We ran DFT-r2SCAN on YBi(PO₄)₂ (I4̄m2, #119) and found that its refractive index for light polarized perpendicular to the c axis is 1.835 and its nc is 1.952.
When ZrTi₂Ga₄ (I4/mmm, #139) is calculated with DFT-r2SCAN, the phonon energy ħω below which 50% of the resistivity ρ(77 K) arises is 12 meV.
We ran DFT-r2SCAN on double perovskite Sr₂LuIrO₆ (temp. 300 K) and found that its 3rd-order/2nd-order force ratio in percent for thermal displacements with classical statistics is 15, its four-phonon scattering as a percentage of all scattering of heat-carrying phonons is 7 and its percent of lattice heat conduction due to interband phonon tunneling is 10.
We ran DFT-r2SCAN on perovskite strontium hafnium sulfide (Pnma, #62) and found that its vibrational Helmholtz energy A_vib at 50 K is 33 meV/atom, its vibrational Helmholtz energy A_vib at 100 K is 29 meV/atom, its vibrational Helmholtz energy A_vib at 200 K is 10 meV/atom, its vibrational Helmholtz energy A_vib at 298 K is -20 meV/atom, its vibrational Helmholtz energy A_vib at 600 K is -153 meV/atom and its vibrational Helmholtz energy A_vib at 1000 K is -388 meV/atom.
When orthorhombic copper germanium selenide (Imm2, #44) (temp. 300 K) is calculated with DFT-r2SCAN, the frequency at 50% cumulative lattice thermal conductivity is 32 cm⁻¹ and the frequency at 90% cumulative lattice thermal conductivity is 79 cm⁻¹.
We ran r2SCAN+U and HSE06 on AlCrO₃ (R3̄, #148) and found that its ε_inf is 4.05, its ionic contribution to the dielectric constant is 6.09, its real part of the refractive index is 2.01, its double refraction is 0.033, its sub-bandgap reflectance is 0.113 and its optical polarizability is 5.49 Å³ per formula unit.
We ran r2SCAN+rVV10 on GeS (germanium(II) sulfide) (P6₃mc, #186) and found that its excess energy of the non-polar reference phase over the polar crystal is 143 meV/atom.
We ran DFT-r2SCAN on C14 YMg2 (P63/mmc) (remark: without LO-TO splitting) and found that its highest optical phonon frequency at Γ is 324 cm⁻¹.
When Cu₃Sn₄O₁₂ (Im3̄, #204) is calculated with DFT-r2SCAN (remark: has imaginary modes), the largest imaginary phonon frequency is -80 cm⁻¹.
We ran DFT-r2SCAN on BaLaON (Pca2₁, #29) (temp. 300 K) and found that its frequency at 50% cumulative lattice thermal conductivity is 49 cm⁻¹ and its frequency at 90% cumulative lattice thermal conductivity is 110 cm⁻¹.
We ran r2SCAN+rVV10 on Sr2CaBiN (P4/mmm) (at 300 K) and found that its phonon thermal conductivity along the a axis is 3.2 W/(m K), its lattice contribution to the b-axis thermal conductivity is 3.2 W/(m K) and its c-axis lattice thermal conductivity is 3.7 W/(m K).
We ran r2SCAN+rVV10 on defect chalcopyrite zinc indium selenide and found that its 1D u_rms(Zn) at 298 K is 0.121 Å, its 1D u_rms(In) at 298 K is 0.114 Å and its 1D u_rms(Se) at 298 K is 0.110 Å.
When TaPt₂ (Cmcm, #63) is calculated with DFT-r2SCAN, the Drude plasma frequency in the a direction is 3.9 eV, the ωp (E ∥ b) is 4.5 eV and the plasma energy along the c axis is 4.7 eV.
We ran DFT-r2SCAN on RbIO₂F₂ (rubidium difluoroiodate) (Pca2₁, #29) and found that its refractive index for light polarized along the a axis is 1.619, its refractive index for light polarized along the b axis is 1.566 and its nc is 1.611.
When scheelite calcium wolframate is calculated with DFT-r2SCAN, the ε(0) is 10.3. Experiment gives CaWO4 (I41/a) a static permittivity of 10.7 (powder, microwave permittivity measurement).
We ran DFT-r2SCAN on hexagonal tantalum disilicide and found that its phonon energy ħω below which 50% of the resistivity ρ(77 K) arises is 16 meV.